Fe1 Ni3 in I4/mmm, No. 139 / PBEsol / average volume per atom 10.6 Å^3/atom [observed: Fe1 Ni3 (Pm-3m): volume 11.14 Å³/atom (diffraction)]
As1 Ga4 P1 Sb2 in Pm, No. 6 / MACE-MPA-0 (machine-learned potential) / average volume per atom 25.7 Å^3/atom
Co2 Cu1 in P-3m1, No. 164 / EAM (force field) / average volume per atom 11.4 Å^3/atom
B1 Fe1 Ni1 in Ima2, No. 46, biaxial ε∥ = +2.4%, (001) plane / PBE / average volume per atom 9.3 Å^3/atom
mercuric sulfide in P6_3mc, No. 186, at 12 GPa / PET-OMat-S (machine-learned potential) / average volume per atom 22.9 Å^3/atom [observed: HgS (F-43m) at ambient pressure: volume 25.05 Å³/atom (diffraction)]
fcc calcium in Fm-3m, No. 225 / PBE / average volume per atom 40.9 Å^3/atom [observed: volume 43.93 Å³/atom (298 K, diffraction)]
TiSSe in P-3m1 / rev-vdW-DF2 / average volume per atom 20.8 Å^3/atom
tetragonal lead titanium oxide / PBEsol / average volume per atom 12.7 Å^3/atom [observed: volume 12.67 Å³/atom (158 K, diffraction)]
Al1 Ga1 P2 in P3m1, No. 156, P3m1 site ordering, fraction of unlike pairs = 12% / RPBE / average volume per atom 21.6 Å^3/atom
Br3 Cl3 Cs2 Sr2 in P-4m2, No. 115 / PBE / average volume per atom 40.7 Å^3/atom
Ca2RuH6 in Fm-3m / PBE / average volume per atom 10.4 Å^3/atom
tungsten dinitride in Fd-3m, No. 227, uniaxial strain ∥ [001]: +3% / PET-MAD-S 1.6 (machine-learned potential) / average volume per atom 25.9 Å^3/atom [observed: unstrained WN2 (R-3m): volume 13.18 Å³/atom (diffraction)]